Crystal  Space group  System  Theory  Remark  Theoretical band gap [eV]  measured
BiGaO3  R3c  -  r2SCAN+rVV10  -  3.53  -
rhombohedral ordered SnS$_{1.5}$Se$_{0.5}$  R$\bar{3}$m, No. 166  -  B3LYP  -  1.83  -
orthorhombic GaInSc$_2$N$_4$  Pmm2, No. 25  -  HSE03  -  2.50  -
monoclinic SnGe$_2$O$_6$  C2/c, No. 15  -  LAK  -  3.29  -
monoclinic TaAsO$_5$  C2/c, No. 15  -  r2SCANh  -  4.99  -
tetragonal AgInSe$_2$ (silver indium diselenide)  P4/nmm, No. 129  (100) slab, 5.9 Å thick  PBEsol  -  0.00  bulk AgInSe2 (I-42d): band gap 1.18 eV
cubic Ge$_3$As$_4$  P$\bar{4}$3m, No. 215  -  PBE0  -  1.26  -
monoclinic MoHfO$_5$(010) surface  Cm, No. 8  3.8 Å thick  HSE06@PBE  doubtful: the cells may differ in a second way, such as a distortion that only some of them made, so their differences needn't come from the stated change  4.26  -
tetragonal HfO$_2$ (hafnium dioxide)  P4$_2$/nmc, No. 137  (100) slab, 7.2 Å thick  HSE06@PBE  -  5.47  bulk HfO2 (monoclinic, P21/c): band gap 5.7 eV
trigonal LaYO$_3$ (lanthanum yttriate)  P3m1, No. 156  (11$\bar{2}$0) slab, 7.6 Å thick  PBEsol  -  2.93  -
fluorite zirconium oxide  -  -  PBEsol  -  3.33  band gap 5.8 eV (cubic fluorite, indirect)
triclinic Al$_3$Ga$_2$InAs$_3$P$_3$  P1, No. 1  -  HSEsol  -  1.88  -
Ag  -  (001) film, about 10 Å thick, with Cu for the outermost Ag  RPBE  -  0.00  -
cubic SnTiBa$_2$O$_6$  Fm$\bar{3}$m, No. 225  -  GW (G0W0 from PBE)  -  4.86  -
trigonal Pb$_3$S$_2$Se  P$\bar{3}$m1, No. 164  -  HSE06  -  0.67  -
orthorhombic NaSi$_2$N$_3$  Cmc2$_1$, No. 36  -  HSE06@PBE  -  5.71  -
LaCuSb2  P4/nmm  (100) surface, 4.4 Å film  PBE  -  0.00  bulk LaCuSb2 (P4/nmm): band gap 0 eV (a metal, no gap)
GaSb (gallium(III) antimonide)  -  (110) slab, 4.3 Å thick  PBE  -  1.01  bulk GaSb (F-43m): band gap 0.67 eV (direct)
monoclinic Sn$_3$Ge$_5$S$_3$Se$_5$  Pm, No. 6  2D sheet, 2 ML  HSE06@PBE  -  1.06  -
monoclinic ordered GaAs$_{0.8}$Sb$_{0.2}$(010) surface  Cm, No. 8  6.1 Å thick  HSE06@PBE  -  0.71  -
hexagonal TiO$_2$ (titania)  P6$_2$22, No. 180  (10$\bar{1}$1) slab, 3.9 Å thick  HSE06  -  4.27  bulk TiO2 (phase not stated): band gap 3.0 eV (298 K)
monoclinic ZrHf$_2$S$_4$Se$_2$  C2/m, No. 12  2D sheet, 2 ML  HSE06@PBE  -  1.72  -
Ca3Hg2  -  (100) film, about 8 Å thick, with Mg for the outermost Hg  PBE  -  0.00  -
orthorhombic ZnBe$_3$O$_4$(010) surface  Amm2, No. 38  6.8 Å thick  PBE0@PBE  -  2.85  -